compound; symmetry; system; method; result; expt.
GaScCa2O5; No. 62; -; DFT-HSE06; magnetic moment 0.0 μB per atom; -
Hf2O(AsO4)2; Cmce; -; DFT-r2SCAN; ΔHf -2.5 eV per atom; -
Ca2CdAs2; Cmc21; -; DFT-HSE06; theoretical smallest direct gap 1.57 eV; band gap = 1.0 eV (UV/vis absorption)
Pt4Fe; No. 87; (121) facet, slab: large; RPBE; "H adsorption energy (RPBE) -0.39 eV; O adsorption energy (RPBE) 1.09 eV; DFT-RPBE ΔΔE_ads(H − O) -1.49 eV"; -